Formula & Space group & System & Method & Remark & Result & expt. \\
\hline
AgCNS & C2/c & at 8 GPa & LDA & - & computed energy gap 1.4 eV & AgCNS (C2/c): band gap 3.4 eV (powder, nanostructure, diffuse reflectance) \\
CaMgSe2 & P4/mmm & - & MS2 & doubtful: it includes the strain energy of another functional's geometry & formation enthalpy -1.7 eV/atom & - \\
In2GaPBi2 & P3m1 & - & PET-OMat-S (machine-learned potential) & - & G_VRH 17.69 GPa; Hill-averaged Young's modulus 45.93 GPa; stiffness matrix element C11 62.87 GPa; stiffness matrix element C12 26.00 GPa; stiffness matrix element C13 22.56 GPa; stiffness matrix element C33 73.88 GPa & - \\
SnPb4Se3Te2 & R3m, No. 160 & - & r2SCAN & - & formation enthalpy -0.5 eV/atom & - \\
PbSn3S2Se2 & C2/m, No. 12 & - & r2SCAN & - & mean atomic volume 26 Å^3/atom & - \\
Bi3GaO & Pm-3m & - & r2SCAN & - & cell length a 4.963 Å; density 9.681 g cm⁻³; mean nearest-neighbour (NN) spacing 2.687 Å; mean separation ⟨d⟩ between bismuth and its 2 closest neighbors 2.481 Å & - \\
SnSrC & P4/nmm, No. 129 & - & PBEsol & - & formation enthalpy 0.3 eV/atom & - \\
CdPbP2 & I-42d & - & BEEF-vdW & - & formation enthalpy 0.1 eV/atom & - \\
AlCuMg2Se4 & I-42m, No. 121 & (100) in-plane biaxial strain of -3% & PBEsol & - & lowest ω_opt(Γ) (< 0 if imaginary) 55.56 cm-1 & - \\
CuRh5 & P4/mmm, No. 123 & - & r2SCAN & - & density 11.94 g cm⁻³; mean nearest-neighbour (NN) spacing 2.642 Å; cell length a 2.691 Å; length of lattice vector c 11.11 Å; mean distance between the rhodium site and the 12 closest atoms 2.672 Å & - \\
SnHf3Se5Te3 & P3m1, No. 156 & - & HISS+SOC & - & computed energy gap 0.0 eV & - \\
InZr3B4 & Pmmm, No. 47 & - & r2SCAN & - & mean atomic volume 13 Å^3/atom & - \\